First-principles data

Formula & Symmetry & Case & experimental value & Functional & Theoretical energy gap [eV] \\
\hline
RbCuZrSe3 & Cmcm & based on the r²SCAN-rVV10 crystal structure & band gap 0.95 eV (diffuse reflectance) & G0W0 from HSE06 & 1.33 \\
Ba2ZnTeO6 & R-3m & - & band gap 3.52 eV (12-layer polytype, powder, UV-visible absorption) & GW (G0W0 from r2SCAN) & 4.46 \\
TlCuZrSe3 & Cmcm & - & - & GW (G0W0 from r2SCAN) & 1.10 \\
Zr2NiRuBi2 & I-42d & - & - & GW (G0W0 from r2SCAN) & 0.67 \\
Fr3BiF7 & Cm & - & - & HSE06 & 1.33 \\
Ba4RhPt & C2/c & - & - & r2SCAN+rVV10 & 0.00 \\
SrAgAs & P63/mmc & - & - & GW (G0W0 from HSE06) & 0.47 \\
La3CuO2S3 & Pnma & structure relaxed at the r²SCAN level & - & G0W0 from PBE & 2.05 \\
Sr3CrV2O9 & P-3m1 & - & - & HSE06 & 0.84 \\
FeGa3 & P42/mnm & structure relaxed at the r²SCAN level & - & G0W0 from r2SCAN & 0.65 \\
RbEuTiO4 & P4/nmm & - & - & HSE06 & 2.82 \\
Ag2HgSnSe2S2 & C2 & - & - & GW (G0W0 from HSE06) & 1.10 \\